DFT (r2SCAN) run on YMgAu4 in F-43m finished: density ρ = 12.50 g/cm^3, energy relative to the most stable decomposition products = 187 meV/atom, cohesion energy = 3.78 eV per atom, N(EF) = 0.56 per eV per atom
r2SCAN+rVV10 run on Cs2ZnSnTe4 in Cc finished: r2SCAN phonon thermal conductivity in the a direction at 300 K from Boltzmann transport theory = 0.28 W m-1 K-1, r2SCAN lattice thermal conductivity κL in the b direction at 300 K from the phonon Boltzmann equation = 0.28 W m-1 K-1, r2SCAN BTE lattice thermal conductivity along c at 300 K = 0.19 W m-1 K-1, phonon mean free path at which the normalized cumulative κL reaches 0.5 (BTE with r2SCAN, T = 300 K) = 10.7 nm, mean κ_lat at 300 K with no phonon–isotope scattering (r2SCAN phonon BTE) = 0.25 W m-1 K-1, four-phonon contribution to the total scattering rate of heat-carrying phonons at 300 K (BTE, r2SCAN) = 24.1 %
r2SCAN+U run on Mg2P2O7 in Fdd2, no spin finished: mean atomic volume = 11 Å³ per atom; vs measured: Mg2P2O7 (P21/c): volume 10.84 Å³/atom (diffraction)
hybrid DFT (HSE06) run on Cs2LiCoH6 in P-3m1 finished: computed minimum vertical gap between the valence and conduction bands = 4.49 eV, computed energy gap including spin-orbit interaction = 4.42 eV
DFT (r2SCAN) run on GaGe2 in Pmma finished: magnetic moment per atom = 0.0 Bohr magnetons per atom
DFT (r2SCAN) run on BiRhTe in P213 finished: shear modulus = 60 GPa, Young modulus = 150 GPa
hybrid DFT (HSE06) run on MnPt3O8 in Pmc21 finished: computed bandgap energy = 2.3 eV
r2SCANh run on Zn3Si2P6H4 in I-42d finished: computed minimum vertical gap between the valence and conduction bands = 2.82 eV, density ρ = 3.01 g/cm^3, energy relative to the most stable decomposition products = 26 meV/atom
revTPSS run on Ti2FeRu in Fm-3m finished: mean atomic volume = 13 Å³ per atom
DFT (r2SCAN) run on Cu3SiAsSe3 in Pmn21 finished: magnetic moment per atom = 0.0 Bohr magnetons per atom
hybrid DFT (HSE06) run on praseodymium oxysulfide in P-3m1 (remark: 4f levels left out) finished: computed minimum vertical gap between the valence and conduction bands = 4.55 eV
r2SCAN+U run on Cu3AuO2 in I4132, (110) surface (remark: may be polar) finished: surface energy per unit area = 0.8 J m⁻²
DFT (r2SCAN) run on chalcopyrite MgSnP2 finished: shear modulus = 29 GPa, Young modulus = 76 GPa
Boltzmann equation in r2SCAN run on MgBe2O3 in Imm2, temperature: 300 finished: directionally averaged lattice contribution to the thermal conductivity at 300 K (DFT, r2SCAN) = 47.1 W m-1 K-1, smallest eigenvalue of the κL tensor at 300 K (r2SCAN-BTE) = 39.06 W m-1 K-1, κL anisotropy (max/min) at 300 K from the r²SCAN phonon BTE = 1.58, average phonon linewidth-to-frequency ratio at 300 K from the Boltzmann transport equation with r2SCAN = 0.58 %, wave-like tunneling fraction of the lattice thermal conductivity at 300 K from the Boltzmann transport equation with r2SCAN = 0.68 %
r2SCAN0 run on HgSiO3 in I-4 finished: computed bandgap energy = 6.0 eV
DFT (r2SCAN) run on ZnMn4FeN6 in C2/m finished: shear modulus = 115 GPa, Young modulus = 295 GPa
time-dependent r2SCAN run on Re2RuB6 in Cmcm finished: TDDFT principal electron energy-loss peak position = 27.4 eV
DFT (r2SCAN) run on Sr6CaY2O9 in P-31m, spin-orbit: if heavy finished: r2SCAN resistivity of a square wire of width 8 nm at 300 K, including any spin-orbit correction = 55.7 micro-ohm cm
r2SCAN+rVV10 run on Pb2SeS in R-3m finished: density ρ = 7.91 g/cm^3, energy relative to the most stable decomposition products = 4 meV/atom, cohesion energy = 3.66 eV per atom
r2SCAN, harmonic run on B3 magnesia finished: lowest Γ-point optical phonon frequency (r2SCAN, negative if imaginary) = 509 1/cm, r2SCAN maximum zone-center phonon frequency without the nonanalytic correction = 509 1/cm, lowest wavenumber of the cell-doubling phonons calculated with r2SCAN (negative if imaginary) = 159 1/cm, frequency of the most unstable phonon mode from r2SCAN (negative, or 0 if all modes are stable) = 0 1/cm, ω_max (r2SCAN) = 714 1/cm, centre of gravity of the r²SCAN vibrational density of states = 407 1/cm; vs measured: MgO (rocksalt, Fm-3m): highest zone-centre phonon 401 cm⁻¹ (powder, IR absorption)
r2SCAN+U run on copper(I) aluminate in P63/mmc finished: enthalpy of formation = -2.4 eV per atom
DFT (r2SCAN) run on AuTaO3 in C2/m finished: bulk elastic modulus = 78 GPa
DFT (r2SCAN) run on Fe2GaAl2Te2 in P-3m1 finished: enthalpy of formation = -0.3 eV per atom
DFT (r2SCAN) run on BeGa2O4 in I-42d, temperature: 300 finished: phonon thermal conductivity κph in the direction where it is highest, from the Boltzmann equation with r2SCAN at 300 K = 25.65 W m-1 K-1, mean κ_lat at 300 K with no phonon–isotope scattering (r2SCAN phonon BTE) = 24.99 W m-1 K-1, four-phonon contribution to the total scattering rate of heat-carrying phonons at 300 K (BTE, r2SCAN) = 3.1 %, phonon mean free path at which the normalized cumulative κL reaches 0.5 (BTE with r2SCAN, T = 300 K) = 91.4 nm, r2SCAN phonon thermal conductivity in the a direction at 300 K from Boltzmann transport theory = 23.99 W m-1 K-1, r2SCAN lattice thermal conductivity κL in the b direction at 300 K from the phonon Boltzmann equation = 23.99 W m-1 K-1